Formula; Space group; Case; experimental value; Theory; Theoretical Eg (direct) [eV]
(11-20) Ga₃InP₄ surface; P3m1; d_slab = 9.9 Å; -; HSE06@PBE; 2.296
(100) Al₄N₃F₃ surface; C2; d_slab = 12.2 Å; -; DFT-PBEsol; 1.667
cerussite (PbCO₃); -; (010) surface plane, d_slab = 5.2 Å; bulk PbCO3 (Pnma): band gap 4.4 eV; HSE06@PBE; 5.540
rock-salt AgCl; Fm-3m; (110) surface, 9.6 Å film; bulk AgCl (Fm-3m): smallest direct gap 5.1 eV (roughly, at an unstated temperature, from the absorption edge); DFT-HSE06; 2.491
α-MgH₂; P4₂/mnm; -; -; DFT-PBEsol; 4.397
wurtzite InP; P6₃mc; -; InP (P63mc): band gap 1.42 eV (nanostructure, 300 K, photoluminescence); HSE06@PBE; 1.332
MgTa2O6; Pmn21; (110) surface, 8.9 Å film; MgTa2O6 (P42/mnm): optical gap 4.28 eV (at an unstated temperature, from the absorption edge in transmission, on a single crystal); HSE06@PBE; 4.954
(11-20) AlTlPAs surface; P3m1; d_slab = 8.2 Å; -; DFT-HSE06; 1.607
fluorite CdF2; Fm-3m; (111) surface, 12.7 Å film; bulk CdF2 (Fm-3m): smallest direct gap 8.4 eV; PBE0@PBE; 6.142
InScN₂; R-3m; -; -; DFT-PBE; 2.606
InGaPSb; R3m; (11-20) surface, 8.6 Å film; -; DFT (LDA); 0.832
Sn₅MgO₆; Pmm2; -; -; HSE06@PBE; 2.162